Simulation summary

ZrY2GeSe6 [P2/c] by HSE06+D3 => calculated Eg (direct) 1.07 eV, mass per unit volume 5.20 g/cm3
Co2CrVSi2 [P-62m] by r2SCAN+DMFT at 600 K with a fixed double counting, paramagnetic => DMFT gap in the paramagnetic phase 0.0 eV
Li4O(O2) [Pnma] by DFT-r2SCAN => mass per unit volume 2.05 g/cm3, cohesive energy 3.75 eV atom⁻¹
Hf3O5 [Cc] by DFT-r2SCAN => volume 12 Å³/atom
Fe7Sc4Si6 [Im-3m] by DFT-r2SCAN => volume 14 Å³/atom
CoCuBa2N2 [Fmmm] by DFT-r2SCAN => maximum on-site magnetic moment 1.64 Bohr magnetons, magnetization 0.00 T, magnitude of the spin polarization at the Fermi level 0.00 %, energy advantage of parallel spin alignment over the best alternative arrangement -92 meV per magnetic atom
Ta2Mo2C3 [R-3m], (01-15) surface by DFT-r2SCAN => surface energy σ 2.1 J m-2
Be3N2 [Ia-3] by DFT-r2SCAN => magnetic moment 0.0 μB/atom
VSc2Te5 [P-1] by r2SCAN+rVV10 (remark: the magnetic order is undecided) => magnetic moment 0.0 μB/atom
FeLiPO4 [Pnma] by r2SCAN+U => K0 100 GPa [observed: bulk modulus = 99 GPa (olivine, powder, 300 K, equation of state from X-ray diffraction)]
GeMoO5 [Pnma] by r2SCAN+rVV10 => volume 14 Å³/atom
RuV2O6 [P21] by r2SCAN+U => formation energy -2.1 eV atom⁻¹
Ru3TiB2 [Pnma], spin-restricted by DFT-r2SCAN => formation energy -0.5 eV atom⁻¹
W3Zn8O14 [P1] by the learned potential PET-MAD, at its own relaxed structure and not DFT's => MLIP-relaxed volume 11.78 Å³/atom, formation energy ΔEf with structures relaxed and evaluated by a machine-learned interatomic potential -1.752 eV atom⁻¹, ML-potential decomposition energy (negative if stable, all structures relaxed with the same potential) 78 meV atom⁻¹
GaCoBiO6 [P312] by r2SCAN+U+rVV10 => maximum on-site magnetic moment 0.93 Bohr magnetons, magnetization 0.00 T, energy advantage of parallel spin alignment over the best alternative arrangement -6 meV per magnetic atom
AlNiBaSi2 [Imm2] by DFT-r2SCAN => volume 19 Å³/atom
HfRhAg3O5 [Cc] by DFT-r2SCAN => formation energy -1.4 eV atom⁻¹
AlGa2B3 [P-1] by DFT-r2SCAN => mass per unit volume 4.33 g/cm3, ΔE vs. competing phases 93 meV atom⁻¹, cohesive energy 4.59 eV atom⁻¹, N(EF) 0.21 per eV per atom
Zr3O [R-3] by DFT-r2SCAN => mass per unit volume 6.67 g/cm3, ΔE vs. competing phases 23 meV atom⁻¹, cohesive energy 6.48 eV atom⁻¹, N(EF) 0.30 per eV per atom
MoFeCsO5 [P21], double counting: following, kelvin: 600 by r2SCAN+DMFT at 600 K, paramagnetic => DMFT gap in the paramagnetic phase 2.5 eV, largest long-lived local moment of the paramagnet along a single axis from dynamical mean-field theory 4.60 Bohr magnetons, largest single-axis instantaneous local moment from dynamical mean-field theory 4.64 Bohr magnetons
CaGe2As2 [R-3m] by DFT-r2SCAN => K0 52 GPa
Sr3LaFe4Zn4As8 [P4mm] by DFT-r2SCAN => mass per unit volume 6.01 g/cm3, ΔE vs. competing phases 73 meV atom⁻¹, cohesive energy 3.53 eV atom⁻¹, N(EF) 0.30 per eV per atom
ClF [Cmc21] by DFT-HSE06 => calculated Eg 3.8 eV
Cu2Ni6Co2H5 [P-3m1] by DFT-r2SCAN => mass per unit volume 8.47 g/cm3, cohesive energy 3.76 eV atom⁻¹, N(EF) 0.49 per eV per atom